V5B2Si (I4/mcm), +1.6% biaxial strain in the (100) plane
functional: GGA-PBEsol
density of states within about 0.4 eV of the Fermi energy: 0.482 states/eV per atom
strain energy E_s: 9.090 meV per atom
⟨σ_∥⟩ (tension positive): 8.094 GPa

TiSnS₄ (P3̄m1), under 1 GPa pressure
functional: PET-MAD-S 1.6+D3(BJ) (machine-learned potential)
average volume per atom: 20.5 A^3/atom

CoPt₃GeSi₃ (Pm)
functional: GGA-PBEsol
calculated bandgap: 0.00 eV

In₆AlGaS₈ (Amm2), -1.2% equibiaxial strain in (010)
functional: GGA-PBE
average volume per atom: 27.1 A^3/atom

In₂Ga₅N₇ (I4̄m2), +1.6% equibiaxial strain in (001)
functional: GGA-PBEsol
strain energy E_s: 4.104 meV per atom
⟨σ_∥⟩ (tension positive): 3.274 GPa

Rb₂CaCoF₆ (P4/mmm)
functional: r2SCAN meta-GGA
largest single-site spin moment (m_max): 2.750 μB

spinel trizirconium tetranitride
functional: GGA-PBE
average volume per atom: 13.7 A^3/atom
experiment: Zr3N4 (I-43d): volume = 10.94 Å³/atom (diffraction)

LaIn₃ (Pm3̄m)
functional: SCAN
remark: doubtful
mean Fermi speed: 6.238 10⁵ m/s

CoPdSbAs (Pmm2), +1.2% equibiaxial strain in (001)
functional: r2SCAN meta-GGA
remark: doubtful: the k-mesh, or the interpolation on it, may be too coarse
density of states within about 0.2 eV of the Fermi energy: 0.558 states/eV per atom

SiSn (C2/m)
functional: GGA-PBEsol
incompressibility: 62 GPa

Cu₂WS₂Se₂ (Fmm2), under 2 GPa pressure
functional: GGA-PBE
calculated bandgap: 0.97 eV

C54 titanium disilicide (Fddd), under 8 GPa pressure
functional: RPBE
density of states within about 0.2 eV of the Fermi energy: 0.351 states/eV per atom